DFT results

When the (100) surface of AuAg8 (I4/mmm) (4.3 Å film) is calculated with r2SCAN meta-GGA, the mean nearest-neighbour distance is 2.810 Å, the vertical distance between the film's topmost and bottommost nuclei is 2.779 Å and the shortest interatomic distance d$_{min}$ is 2.776 Å.
We ran HSE06 hybrid DFT on the (10-10) surface of Cd2ZnSe3 (P31m) (12.6 Å film) and found that its calculated minimum vertical band gap is 2.376 eV. Experimentally, bulk Cd2ZnSe3 (alloy, P63mc) has a band gap of 1.99 eV (295 K, photoluminescence).
We ran r2SCAN meta-GGA on the point defect $\mathrm{Rh_{Ga}}$ (q = 0) in Ga$_{6}$RhY$_{2}$ (P-3) (27 atoms per supercell, pure elements as reference) and found that its formation energy E$_{f}$ is -0.68 eV.
We ran HISS+SOC on a substitutional vanadium impurity at the tantalum site in CrB-type tantalum monoboride (1 out of 14) and found that its DOS within ~0.4 eV of E$_{F}$ is 0.156 states/eV per atom.
We ran HSE06 hybrid DFT on Rh substituting for Ag in AgAlO2 (Pna21) (1 in 8) and found that its calculated gap between the highest occupied and lowest unoccupied levels is 1.007 eV, its net spin magnetization integrated over the cell is 2 Bohr magnetons and its largest atomic spin magnetic moment is 1.697 Bohr magnetons.
When the (10-10) surface of Ca2PdAl3 (P63/mmc) (14.5 Å film) is calculated with HSE03 (remark: doubtful), the DOS within ~0.2 eV of E$_{F}$ is 0.330 states/eV per atom.
We ran DFT-LDA on the (100) surface of CuAsSe2 (Pna21) (11.4 Å film) (remark: doubtful: the cell's symmetry or starting geometry may have kept it from a lower structure) and found that its EA is 4.58 eV.
We ran HSE06 hybrid DFT on rhombohedral gallium trifluoride(10-10) (5.8 Å thick) and found that its EA is 4.91 eV.
We ran DFT (PBEsol) on D023 zirconium trialuminide(100) (10.0 Å thick) and found that its DOS within ~0.2 eV of E$_{F}$ is 0.413 states/eV per atom.
We ran HSE06 hybrid DFT on the point defect $\mathrm{Se_{O}}$ (site 3 of 5) in HfSc$_{2}$SiO$_{7}$ (Cm) (7.14% Se-doped) and found that its calculated largest eigenvalue gap in the neighborhood of the Fermi level is 5.116 eV and its calculated gap between the highest occupied and lowest unoccupied levels is 5.116 eV.
When Bi$_{2}$SrBa$_{3}$S (Immm) is calculated with AM05, the volume is 41.7 Å³/atom.
When Ag$_{3}$Mg (C2/m) is calculated with HSE06 hybrid DFT, the DOS within ~0.4 eV of E$_{F}$ is 0.221 states/eV per atom.
We ran TASK on delafossite CuLaO$_{2}$ (R-3m) and found that its strong-absorption onset (α = 10 μm⁻¹) is 3.695 eV, its reflectivity at 589 nm is 12.34 %, its refractive index at 589 nm is 2.083, its optical constant k at λ = 589 nm is 0.000, its refractive index at 193 nm is 1.966 and its optical constant k at λ = 193 nm is 0.406.
We ran r2SCAN meta-GGA on PdLa (P2$_{1}$/m) and found that its a-axis lattice constant is 3.978 Å, its lattice parameter b is 4.643 Å, its c-axis length is 5.893 Å, its ρ is 7.948 g/cm³, its mean nearest-neighbour distance is 3.058 Å and its average distance between Pd and its 2 nearest neighbours is 3.034 Å.
We ran r2SCAN+D3(BJ)-ATM on Cu substituting for Li in Li3SrTa4O12 (Im-3) (1 in 6) and found that its ΔE$_{sub}$ is 3.59 eV.
When IrPdNi4Ge4Si2 (I4mm) is calculated with MACE-MPA-0 (machine-learned potential), the polycrystalline shear modulus in the Voigt-Reuss-Hill approximation is 37.57 GPa, the E$_{Hill}$ is 102.5 GPa, the highest Γ-point phonon frequency of the simulation cell is 295.2 cm⁻¹, the mixing energy relative to PdNi$_{2}$Ge$_{2}$Si and IrNi$_{2}$Ge$_{2}$Si in the P4mm structure is -2.434 meV atom⁻¹, the ν (Hill average) is 0.364 and the longitudinal wave speed c$_{L}$ in a polycrystal is 4.500 km/s.
When PtPdNb$_{2}$Ge$_{2}$ (Pmc2$_{1}$) is calculated with PET-OMat-S (machine-learned potential), the isotropic aggregate V$_{S}$ is 2.494 km/s and the Debye temperature Θ$_{D}$ from the average sound velocity is 329.3 K.
When YFe6Si6 (P6/mmm) is calculated with DFT (PBEsol), the isotropic aggregate V$_{S}$ is 4.280 km/s and the Debye temperature Θ$_{D}$ from the average sound velocity is 614.9 K.
When the point defect $\mathrm{Si_{C}}$ (next to 4 Hf, 1 Nb and 1 Ta) in NbTaHf$_{2}$C$_{4}$ (I4/mmm) (1 out of 16) is calculated with r2SCAN meta-GGA, the ΔE$_{sub}$ is 4.05 eV.
We ran vdW-DF-cx on a neutral O vacancy (site 4 of 5) in ZnFePO5 (P-1) (32-atom cell) and found that its net spin magnetization integrated over the cell is 0.000 Bohr magnetons and its largest atomic spin magnetic moment is 3.792 Bohr magnetons.
When PtLu$_{2}$(001) (Pnma) (12.7 Å thick) is calculated with r2SCAN+SOC, the vacuum work function is 3.00 eV.
We ran SCAN+rVV10 on Al$_{2}$Mo(001) (Cmcm) (9.2 Å thick) and found that its calculated E$_{g}$ is 0.00 eV. Measurements on bulk Al2Mo (phase not stated) find a band gap of 0 eV (metallic, no gap).
When the point defect $\mathrm{C_{i}}$ (q = 0) in GaRh$_{5}$Y$_{6}$ (C2/m) (supercell size: 24 atoms) is calculated with HISS, the DOS within ~0.4 eV of E$_{F}$ is 0.374 states/eV per atom.
We ran DFT (PBEsol) on Ni$_{5}$Co$_{4}$ (I4/mmm) and found that its isotropic aggregate V$_{S}$ is 3.555 km/s and its Debye temperature Θ$_{D}$ from the average sound velocity is 540.8 K.